Q: What does r2SCAN give for Sr3Ga2Si2 (Immm)?
A: The average volume per atom is 26.9 Å^3/atom.

Q: What does r2SCAN+U give for KScPuCl6 (P-31c)?
A: The average volume per atom is 31.1 Å^3/atom.

Q: What does r2SCAN give for Sc2CrAlC (P4/mmm)?
A: The average volume per atom is 16.1 Å^3/atom.

Q: What does r2SCAN give for BiAlS2 (P2/c)?
A: The average volume per atom is 22.0 Å^3/atom.

Task: estimate the r2SCAN result for K3AgO2 (Ibam).
Answer: average volume per atom 20.4 Å^3/atom
As measured, K3AgO2 (P212121) has a volume of 21.24 Å³/atom (diffraction).

Q: What does r2SCAN give for HfOSe (P213)?
A: The average volume per atom is 16.3 Å^3/atom.

Task: estimate the r2SCAN result for TaNb2Sb (Ama2).
Answer: average volume per atom 18.4 Å^3/atom

Q: What does r2SCAN give for Y2NbNi9 (P4/mmm)?
A: The average volume per atom is 13.3 Å^3/atom.

Task: estimate the r2SCAN result for Y2PdIn (P4/mmm).
Answer: average volume per atom 24.1 Å^3/atom

Task: estimate the r2SCAN result for α-manganese telluride (P63/mmc).
Answer: average volume per atom 24.5 Å^3/atom
Experiment gives it a volume of 25.20 Å³/atom (diffraction).

Q: What does r2SCAN give for ZnGaAlSe4 (I-4)?
A: The average volume per atom is 24.2 Å^3/atom.

Task: estimate the r2SCAN+rVV10 result for NaHgScCl6 (P-31c).
Answer: average volume per atom 25.1 Å^3/atom

Q: What does r2SCAN give for CePu2O6 (P-3m1)?
A: The average volume per atom is 13.2 Å^3/atom.

Q: What does r2SCAN+rVV10 give for LaSc3Te6 (P21/m)?
A: The average volume per atom is 30.0 Å^3/atom.

Q: What does r2SCAN+U give for Na3Ni5O10 (P-1)?
A: The average volume per atom is 10.6 Å^3/atom.

Q: What does r2SCAN give for Sm5Rh4 (Pnma)?
A: The average volume per atom is 23.0 Å^3/atom.

Task: estimate the r2SCAN result for Cs2Pt(CN)4Cl2 (C2/c).
Answer: average volume per atom 23.3 Å^3/atom

Task: estimate the r2SCAN result for Y2Ga3Ge2 (C2/m).
Answer: average volume per atom 20.0 Å^3/atom

Task: estimate the r2SCAN result for Sr2AgGa3Ge4 (P-4m2).
Answer: average volume per atom 21.7 Å^3/atom

Task: estimate the r2SCAN result for Ni4SnSb12 (Im-3).
Answer: average volume per atom 23.3 Å^3/atom

Q: What does r2SCAN+rVV10 give for Ba2AuSb (P4/mmm)?
A: The average volume per atom is 34.6 Å^3/atom.

Task: estimate the r2SCAN+rVV10 result for SrAs2 (Imma).
Answer: average volume per atom 26.2 Å^3/atom

Q: What does r2SCAN+U give for CsGaUBr6 (P-31c)?
A: The average volume per atom is 44.6 Å^3/atom.

Task: estimate the r2SCAN+rVV10 result for Dy7C2OI12 (P-1).
Answer: average volume per atom 34.0 Å^3/atom

Task: estimate the r2SCAN result for YAgAs2 (Pnma).
Answer: average volume per atom 20.7 Å^3/atom

Q: What does r2SCAN+rVV10 give for Cs3AuHCl (P21/m)?
A: The average volume per atom is 39.5 Å^3/atom.

Task: estimate the r2SCAN+U result for Fr2WF6 (I4/mmm).
Answer: average volume per atom 22.5 Å^3/atom

Q: What does r2SCAN give for V5WRu2 (I4/mmm)?
A: The average volume per atom is 13.5 Å^3/atom.

Task: estimate the r2SCAN result for SrAg3Al (Cmcm).
Answer: average volume per atom 21.7 Å^3/atom

Task: estimate the r2SCAN result for CrNiGe (P-62m).
Answer: average volume per atom 13.3 Å^3/atom

Task: estimate the r2SCAN+U+rVV10 result for NaMgMnBr5 (C2/c).
Answer: average volume per atom 28.9 Å^3/atom

Task: estimate the r2SCAN result for CePdCuGe2 (I-4m2).
Answer: average volume per atom 18.4 Å^3/atom